DFT (LDA) predicts that rhombohedral SrAl<sub>2</sub>ZrO<sub>6</sub> [R32] has a volume of 9.9 Å³/atom.
MACE-MPA-0 (machine-learned potential) gives orthorhombic Ga<sub>2</sub>SiO<sub>5</sub> [Pnma] a lowest zone-centre optic mode frequency (negative when imaginary) of 84.68 cm-1.
As measured, unstrained Bi2Te3 (R-3m) has a band gap of 0.14 eV (300 K, optical absorption). PBEsol+D3 gives orthorhombic Bi<sub>2</sub>Te<sub>3</sub> [Fdd2] (under biaxial strain of -1% in the (100) plane) a calculated band-gap energy of 0.20 eV.
DFT (LDA) gives trigonal CoAg<sub>2</sub>AuIn<sub>2</sub> [P3m1] an electronic DOS in a window of about ±0.2 eV centered on the Fermi energy of 0.745 states/eV per atom, a spin polarization near the Fermi level of -59.66 % and a highest spin moment of any atom of 1.152 μ_B.
DFT-r2SCAN gives tetragonal CoRh<sub>6</sub>Au [P4/mmm] (remark: not the ground state) an E<sub>form</sub> of 0.11 eV atom⁻¹.
DFT-r2SCAN predicts that KAgGe2H6 [Pm] has a speed of sound (shear waves, polycrystal) of 1.189 km s⁻¹ and a θ<sub>D</sub> from elastic constants of 152.2 K.
PET-OMAD-S (machine-learned potential) gives La2InSi2 [C2/m] a Hill-averaged shear modulus G<sub>H</sub> of 27.38 GPa, a Hill-averaged Young's modulus of 71.46 GPa, a Poisson's ratio (Hill) of 0.305, a polycrystalline longitudinal elastic wave velocity v<sub>l</sub> of 4.029 km s⁻¹, a speed of sound (shear waves, polycrystal) of 2.134 km s⁻¹ and a θ<sub>D</sub> from elastic constants of 243.5 K.
Measurements on TaNi3 (Pmmn) find a = 4.25, b = 5.114, c = 4.542 Å (diffraction, on the paper's own axes). DFT-r2SCAN predicts that TaNi3 [Pmmn] (-1% biaxial strain in the (001) plane) has an a-axis length of 4.169 Å, a cell length b of 5.013 Å, a c-axis lattice parameter of 4.551 Å, a crystallographic density D<sub>x</sub> of 12.47 g/cm3, an average nearest-neighbor distance of 2.500 Å and a shortest Ta nearest-neighbour distance of 2.511 Å.
r2SCANh gives MgAl2SiO6 [R3] a calculated smallest valence-to-conduction band gap at the same k-point of 7.947 eV.
DFT-r2SCAN gives rhombohedral ordered Mg<sub>0.25</sub>Hg<sub>0.75</sub>S [R3m] (under biaxial strain of +4.5% in the (11-20) plane) a total energy per atom referenced to zero strain of 27.12 meV/atom and an average in-plane stress (σ<sub>xx</sub> + σ<sub>yy</sub>)/2 (tensile > 0) of 3.888 GPa.
DFT-PBEsol gives tetragonal Pd<sub>4</sub>Si [P4/nmm] a volume of 14.9 Å³/atom.
MACE-MPA-0 (machine-learned potential) gives monoclinic AlIn<sub>5</sub>P<sub>4</sub>Sb<sub>2</sub> [Cm] (remark: without LO-TO splitting) an ω<sub>max</sub>(Γ) of 398 cm-1.
MACE-MPA-0 (machine-learned potential) predicts that hexagonal MoPt<sub>5</sub> [P-62m] (remark: without LO-TO splitting) has an ω<sub>max</sub>(Γ) of 167 cm-1.
DFT-r2SCAN gives Ga6AlN2As5 [Cm] (-3.6% uniaxial strain along [010], other dimensions held) a calculated smallest valence-to-conduction band gap at the same k-point of 0.309 eV.
DFT-r2SCAN predicts that cubic NpH<sub>2</sub> [Fm-3m] (under biaxial strain of +0.8% in the (001) plane) (remark: not the ground state) has an electronic DOS in a window of about ±0.2 eV centered on the Fermi energy of 0.897 states/eV per atom, a mean Fermi velocity ⟨v<sub>F</sub>⟩ of 1.734 10⁵ m/s, a spin polarization near the Fermi level of 65.21 % and a highest spin moment of any atom of 3.553 μ_B.
DFT-PBEsol gives tetragonal Y<sub>2</sub>Ni<sub>5</sub>Si<sub>2</sub> [P4/mmm] an elastic stiffness constant C<sub>33</sub> of 184.2 GPa, an elastic stiffness constant C<sub>44</sub> of 71.55 GPa, a Poisson's ratio (Hill) of 0.336, a polycrystalline longitudinal elastic wave velocity v<sub>l</sub> of 5.498 km s⁻¹, a speed of sound (shear waves, polycrystal) of 2.733 km s⁻¹ and a θ<sub>D</sub> from elastic constants of 376.6 K.